DFT results

GW (G0W0@PBEsol) gives ordered SnS1.5Se0.5 [P3m1] a calculated smallest direct gap of 1.617 eV.
DFT (PBE) predicts that AgCuCl2 [P3m1] ((0001)-plane biaxial strain: +1.2%) has an orientationally averaged effective hole mass (harmonic average) of 0.831 m₀, a strain energy of 0.510 meV atom⁻¹ and a half-trace of the in-plane stress tensor (compression negative) of 0.428 GPa.
PET-MAD-S 1.6 (machine-learned potential) predicts that Zr3GeO8 [Immm] ([010] axis strained uniaxially by +1%) has a strain energy of 1.422 meV atom⁻¹ and a σ (uniaxial, tension positive) of 3.835 GPa.
When SnS (orthorhombic, Pnma) is measured, the Debye temperature is 270 K (80 K). PET-MAD-S 1.6 (machine-learned potential) predicts that rock-salt SnS [Fm-3m] has a Θ_D (elastic) of 268.0 K.
DFT (PBE) gives Ti3Cr2Al2C3 [R-3m] a highest spin magnetic moment among all atomic sites of 0.030 μ_B.
DFT (PBEsol) gives Ga5AlP2As4 [R3] an orientationally averaged effective hole mass (harmonic average) of 0.178 m₀.
Experimentally, unstrained CaTe (Fm-3m) has an optical gap of 4.1 eV. PW91 predicts that CaTe [Fm-3m] (in the unit cell of SrTe) has a calculated VBM–CBM gap of 1.80 eV.
When unstrained SiC (3C (zinc blende), F-43m) is measured, the highest zone-centre phonon is 797.5 cm⁻¹ (292 K, FTIR reflectance). DFT (PBEsol) predicts that 3C-SiC ((111)-plane biaxial strain: +3%) (remark: without LO-TO splitting) has a highest-frequency Γ mode without LO–TO splitting of 774 cm^-1.